DFT results

At the r2SCAN level, In2PAs [P3m1] (remark: without LO-TO splitting) shows a top optical phonon of 328 cm-1. At the MACE-MPA-0 (machine-learned potential) level, Nb2AsP [Imm2] (remark: without LO-TO splitting) shows a top optical phonon of 290 cm-1. At the revPBE+D3(BJ) level, 1T-tin diselenide (remark: without LO-TO splitting) shows a top optical phonon of 242 cm-1. At the MACE-MPA-0 (machine-learned potential) level, Al2NAs [Pmn21] (remark: doubtful: it relaxed to a cell whose proportions differ from the given one's by over 8%; without LO-TO splitting) shows a top optical phonon of 581 cm-1. According to r2SCAN, the gallium aluminum arsenide Ga<sub>3</sub>AlAs<sub>4</sub> [P3m1] (+3.6% uniaxial strain along [0001]) (remark: without LO-TO splitting) has a top optical phonon of 352 cm-1. At the PBEsol level, CaCO<sub>3</sub> (calcium carbonate) [Pnma] (on the lattice of PbCO3) (remark: without LO-TO splitting) shows a top optical phonon of 1525 cm-1. Measurements on unstrained CaCO3 (Pnma) find a highest zone-centre phonon of 1575 cm⁻¹ (298 K, Raman spectroscopy). According to r²SCAN+D3(BJ)-ATM, the aluminum indium nitride Al<sub>5</sub>InN<sub>6</sub> [P31m] (+3% biaxial strain in the (0001) plane) (remark: without LO-TO splitting) has a top optical phonon of 737 cm-1. At the PBEsol level, a sheet of KI (remark: without LO-TO splitting) shows a top optical phonon of 112 cm-1.